Measurements on Mn3Si (Fm-3m) find a volume of 11.67 Å³/atom (diffraction). We ran PBEsol on Mn₃Si (trimanganese silicide) in Pm3̄n and found that its V/N is 10.7 Å^3/atom.
We ran PBEsol on Sr₂Ni₂SnSi₃ in Cm (+0.75% axial strain in the [100] direction) and found that its V/N is 19.3 Å^3/atom.
When TiV₂NiSi₂ in R3̄m (-1.5% equibiaxial strain in (0001)) is calculated with PBEsol, the V/N is 15.0 Å^3/atom.
We ran rev-vdW-DF2 on W₃S₂Se₂Te₂ in P3m1 and found that its V/N is 21.8 Å^3/atom.
When KYbBr₃ in Pm3̄m (+0.75% equibiaxial strain in (111)) is calculated with r²SCAN, the V/N is 35.3 Å^3/atom.
When PdS2 (Pbca) is measured, the volume is 18.99 Å³/atom (diffraction). When PdS₂ (palladium disulfide) in Pnnm is calculated with SevenNet-l3i5 (machine-learned potential), the V/N is 18.1 Å^3/atom.
As measured, Pd (Fm-3m) has a volume of 14.75 Å³/atom (diffraction). When fcc palladium is calculated with PBEsol, the V/N is 14.6 Å^3/atom.
When PbMgSSe in Cm is calculated with MACE-MPA-0 (machine-learned potential), the V/N is 24.3 Å^3/atom.
Measurements on C4H12Cl2CoN20 (P4nc) at ambient pressure find a volume of 10.23 Å³/atom (153 K, diffraction). We ran r2SCAN+rVV10 on C₄H₁₂Cl₂CoN₂₀ in P4nc (P = 8 GPa) and found that its V/N is 8.1 Å^3/atom.
When SrCaIr₂Al₆ in Amm2 is calculated with r2SCAN+rVV10, the V/N is 19.9 Å^3/atom.
When Ag12Sn2BiP in I4/mmm is calculated with MACE-MPA-0 (machine-learned potential), the V/N is 19.4 Å^3/atom.
We ran r²SCAN on Rb₂MgZnF₆ in Fm3̄m and found that its V/N is 13.6 Å^3/atom.
We ran r²SCAN on V₁₁Fe in Immm and found that its V/N is 12.9 Å^3/atom.
When TaCoTe2 (P21/c) at ambient pressure is measured, the volume is 22.21 Å³/atom (298 K, diffraction). When TaCoTe₂ in P2₁/c (P = 4.5 GPa) is calculated with r2SCAN+D3(BJ), the V/N is 20.5 Å^3/atom.
When Ga₇AlTeSe₇ in P3m1 is calculated with MACE-MPA-0+D3(BJ) (machine-learned potential), the V/N is 25.2 Å^3/atom.
When Sr₄SeTe₃ in Cmmm is calculated with LDA, the V/N is 33.2 Å^3/atom.
Experimentally, C18H10Cl2O2S2 (P-1) at ambient pressure has a volume of 11.20 Å³/atom (130 K, diffraction). We ran r2SCAN+D3(BJ) on C₁₈H₁₀Cl₂O₂S₂ in P1̄ (P = 4.5 GPa) and found that its V/N is 9.2 Å^3/atom.
We ran SOGGA on TlPtBiO₆ in P312 (-0.8% equibiaxial strain in (101̄0)) and found that its V/N is 13.0 Å^3/atom.
We ran r²SCAN on VNi₅ in C2/m and found that its V/N is 10.7 Å^3/atom.
When CO2 (Pa-3) is measured, the volume is 14.82 Å³/atom (150 K, diffraction). We ran HSE06 on CO₂ (carbon dioxide) in P6₂22 and found that its V/N is 7.9 Å^3/atom.
We ran CAM-B3LYP on Zn₄O₃Te in I4̄2m and found that its V/N is 15.1 Å^3/atom.
In the lab, unstrained Ba2LaRuO6 (P-1) shows a volume of 15.59 Å³/atom (diffraction). When Ba₂LaRuO₆ in R3̄ (+0.8% axial strain in the [11̄00] direction) is calculated with r²SCAN, the V/N is 15.7 Å^3/atom.
We ran MACE-MPA-0 (machine-learned potential) on CaLa2PbO6 in R-3 and found that its V/N is 16.0 Å^3/atom.
When Mn₁₄FeCo in P4/mmm is calculated with MACE-MPA-0 (machine-learned potential), the V/N is 11.1 Å^3/atom.